With MS2, we obtain for NbSF2 (P4/mmm) (-1.5% biaxial strain in the (001) plane) a DOS within ~0.2 eV of EF of 0.438 states/eV per atom, a Fermi-surface average of vF of 5.180 10⁵ m/s and a half-trace of the in-plane stress tensor (compression negative) of -4.635 GPa.

Calculations on Cd5Hg2S7 (R3m) with Stillinger-Weber (force field) yield a lowest zone-centre optic mode frequency (negative when imaginary) of 32.12 cm-1.

With PBEsol, we obtain for MnSnTi2O6 (R3) a largest atomic spin magnetic moment of 4.378 μ_B.

Calculations on WSTe (P-6m2) (at 3 GPa) with PBE0 (remark: doubtful: the step to a band edge, which was taken from another method's bands, may not hold here) yield a calculated band gap of 1.1 eV.

Calculations on MnPb3Se2Te2 (Pm) with r2SCAN (remark: not the ground state) yield a directionally averaged hole effective mass (harmonic mean) of 0.235 m0 and a largest atomic spin magnetic moment of 4.383 μ_B.

Calculations on rock-salt ScN (Fm-3m) with PBEsol yield a Poisson's ratio from the Hill-averaged bulk and shear moduli of 0.189, a vL (polycrystal) of 10.02 km s⁻¹, a transverse elastic wave velocity in the polycrystal of 6.202 km s⁻¹ and a Debye temperature ΘD from the average sound velocity of 912.1 K. Experimentally, ScN (Fm-3m) has a Debye temperature of 721 K.

Calculations on Sn3N4 (I-43d) with PBE yield a calculated band gap of 0.2 eV. Experiment gives Sn3N4 (γ, spinel, Fd-3m) a band gap of 1.6 eV (direct, approximate).

With LDA (VWN), we obtain for cubic MoC a DOS within ~0.2 eV of EF of 0.621 states/eV per atom and a Fermi-surface average of vF of 5.994 10⁵ m/s.

Calculations on ErNbMo4 (F-43m) (-2% uniaxial strain along [110]) with PBEsol yield an atomic volume of 18 Å^3/atom.

Calculations on La6V23C (Fm-3m) with PBE yield a formation enthalpy of 0.3 eV per atom.

Calculations on Hg3SSe2 (I-4m2) with SevenNet-0 (machine-learned potential) yield a formation enthalpy of -0.2 eV per atom.

With PW91, we obtain for Cd4SeTe3 (Cm) (-2.4% biaxial strain in the (100) plane) a calculated band gap of 0.4 eV.

With PBE, we obtain for wurtzite AlN a lattice parameter a of 3.129 Å, a unit-cell parameter c of 5.016 Å, a density ρ of 3.201 g/cc, a mean nearest-neighbor separation of 1.902 Å, a d_min(N–first shell) of 1.902 Å and a longest N bond length in the first coordination shell of 1.914 Å. In experiments on it, a = 3.112 Å (wurtzite) and the density is 3.3 g/cm³ (wurtzite, 298 K).

With r2SCAN, we obtain for Li2S3 (Cmc2_1) an atomic volume of 19 Å^3/atom.

Calculations on CrSe2 (P6_3/mmc) (+1% biaxial strain in the (0001) plane) with r2SCAN+rVV10 yield a lowest zone-centre optic mode frequency (negative when imaginary) of 24.80 cm-1.

With PBE, we obtain for MnSeTe (P21/c) a magnetic moment of 0.3 μB/atom.

Calculations on K2TlAlBr6 (Fm-3m) with PBE yield a calculated band gap of 2.9 eV.

With PBEsol, we obtain for SnGe (Pm) a d_min(Ge–first shell) of 2.479 Å and a longest Ge bond length in the first coordination shell of 2.668 Å.

Calculations on CsCrS2O8 (P321) with PBE+U yield a magnetic moment of 0.0 μB/atom. In experiments on CsCrS2O8 (P-3), the saturation moment per atom is 0.25 μB (powder, 1.8 K, magnetisation against field).

Calculations on HfSnC2O8 (I-4m2) (at 1.5 GPa) with PBEsol yield an electron effective mass m* of 0.84 m0.

With HSE06@PBE, we obtain for GaB3N3P (Pmm2) a calculated band gap of 2.6 eV.

With r2SCAN, we obtain for Ge2SeTe (Cm) (+1.2% shear strain between [100] and [010]) (remark: doubtful: a label or description may not fit the structure that was computed) a calculated minimum vertical band gap of 0.793 eV.

Calculations on LiPtCdGa (F-43m) with PBEsol (remark: without LO-TO splitting) yield a highest Γ-point phonon frequency of 344 cm-1.

With PBEsol, we obtain for rock-salt InAs (Fm-3m) (+1.6% uniaxial strain along [110]) a DOS within ~0.2 eV of EF of 0.563 states/eV per atom, a Fermi-surface average of vF of 8.409 10⁵ m/s, a strain energy of 1.241 meV per atom and a longitudinal stress in uniaxial tension (+) or compression (−) of 1.014 GPa.